Calculated properties

We ran GGA-PBEsol on a sheet of SnBrI (remark: without LO-TO splitting) and found that its highest zone-center phonon frequency is 158 cm⁻¹.
Experimentally, unstrained SnS2 (P-3m1) has a highest zone-centre phonon of 339 cm⁻¹ (single crystal, room-temperature far-infrared reflectivity). We ran PBE+D3(BJ) on 2H-SnS2 (space group P-3m1) ((0001) in-plane biaxial strain of -0.5%) (remark: without LO-TO splitting) and found that its highest zone-center phonon frequency is 335 cm⁻¹.
When alpha-WO3 (space group P4/nmm) ((110) in-plane biaxial strain of -3%) is calculated with MACE-MPA-0 (machine-learned potential) (remark: doubtful: the result may have an error that comes from the set-up or the analysis; without LO-TO splitting), the highest zone-center phonon frequency is 737 cm⁻¹.
We ran PET-MAD-S 1.6 (machine-learned potential) on Mo2Zr2C3N (space group R-3m) (remark: without LO-TO splitting) and found that its highest zone-center phonon frequency is 638 cm⁻¹.
When SrBe3O4 (space group P-62c) is calculated with GGA-PBE (remark: without LO-TO splitting), the highest zone-center phonon frequency is 959 cm⁻¹.
When WZrSi2 (space group Pmc21) is calculated with SevenNet-0 (machine-learned potential) (remark: without LO-TO splitting), the highest zone-center phonon frequency is 405 cm⁻¹.
When Co3Cu3Sn2 (space group Amm2) is calculated with SevenNet-l3i5 (machine-learned potential) (remark: without LO-TO splitting), the highest zone-center phonon frequency is 215 cm⁻¹.
We ran PET-OMat-S (machine-learned potential) on LiBiCl6 (space group R-3) (+2% strain along [0001], no Poisson relaxation) (remark: without LO-TO splitting) and found that its highest zone-center phonon frequency is 257 cm⁻¹.
We ran PET-OMat-S (machine-learned potential) on Pb3ZnSSe3 (space group R3m) (remark: without LO-TO splitting) and found that its highest zone-center phonon frequency is 284 cm⁻¹.
We ran RPBE on KNaTa2O6 (space group P4/mmm) (remark: without LO-TO splitting) and found that its highest zone-center phonon frequency is 829 cm⁻¹.
Measurements on BaTiO3 (P4mm) find a highest zone-centre phonon of 519 cm⁻¹ (polycrystal, Raman). When 6H-BaTiO3 is calculated with rigid-ion Morse (force field) (remark: without LO-TO splitting), the highest zone-center phonon frequency is 821 cm⁻¹.
We ran r2SCAN+rVV10 on 1T-HfSe2 ((0001) in-plane biaxial strain of +0.5%) (remark: without LO-TO splitting) and found that its highest zone-center phonon frequency is 219 cm⁻¹.
Experiment gives unstrained AlSb (F-43m) a highest zone-centre phonon of 319 cm⁻¹ (infrared reststrahlen reflectivity). When AlSb (space group Pmmn) (under biaxial strain of +1.6% in the (100) plane, other dimensions fixed) is calculated with GGA-PBE (remark: without LO-TO splitting), the highest zone-center phonon frequency is 187 cm⁻¹.
We ran MACE-MPA-0 (machine-learned potential) on Hg2Nb2O7 pyrochlore (remark: without LO-TO splitting) and found that its highest zone-center phonon frequency is 810 cm⁻¹.
We ran BLYP+D3(BJ) on Mg2CdZnSe4 (space group P3m1) (remark: without LO-TO splitting) and found that its highest zone-center phonon frequency is 332 cm⁻¹.
When PtNiCu2 (space group C2/m) (P = 3 GPa) is calculated with EAM (force field) (remark: without LO-TO splitting), the highest zone-center phonon frequency is 294 cm⁻¹.